Calculated properties

formula	space group	system	functional	remark	theoretical smallest direct gap [eV]	experiment
BaCaCdO3	Cmcm	-	DFT-LDA	-	1.924	-
CuNCO	Cmcm	-	HSE06+D3	-	3.536	-
ordered Mg0.5Zn0.5O	P-6m2	at 4.5 GPa	GW (G0W0@PBE)	-	3.934	Mg0.5Zn0.5O (alloy, P63mc): band gap 4.5 eV (film)
Ba5AsP7	Cm	on the lattice of Ca5AsP7	DFT-LDA	doubtful: the gap is so narrow that the bands may be crossed or inverted	0.147	-
ordered Sc0.5Al0.5N	R3m	at 3 GPa	GGA-PBEsol	-	3.115	-
SnSi5	Imm2	on the lattice of GeSi5	r²SCAN	-	0.614	-
orthorhombic lanthanum scandate	-	+2.4% uniaxial strain along [010], other dimensions held	HSE	-	5.821	unstrained LaScO3 (Pnma): band gap 6.0 eV (onset of optical conductivity)
Cu2InGaTe4	I-4	at 8 GPa	r²SCAN	-	1.111	Cu2InGaTe4 (alloy, I-42d): band gap 1.27 eV (film, optical absorption)
In3Ga4P7	R3m	-	HSE	-	1.639	-
LiBeP	P4/nmm	+1.5% uniaxial strain along [001], other dimensions held	HSE06@PBE	-	2.313	-
BiSbS2F2	Pmn21	-	r²SCAN+rVV10	-	2.017	-
MgZnHg4Se4Te2	Cm	at 2 GPa	HSE	-	0.804	-